crystal  space group  case  experiment  functional  remark  computed widest gap near the Fermi level [eV]  computed gap between filled and empty levels [eV]
Ba2BiTaO6  R-3  Pd substituting for Bi, 1 in 4  Ba2BiTaO6 (R-3): band gap 3.2 eV (film, 40 nm, optical absorption)  r2SCAN+rVV10  doubtful: the moment doesn't fit the electron count, so bands are partly filled on this k-mesh  1.247  0.000
Ga2SSe2  Cc  neutral missing S atom (VS), 30-atom cell  -  HSE  -  2.518  2.518
RbGeF2Cl  P2_1/m  -  -  DD-RSH-CAM  -  6.434  6.434
ZrLi2Rb2Te4  C2  neutral missing Te atom (VTe), 36-atom cell  -  HSE  -  1.312  1.239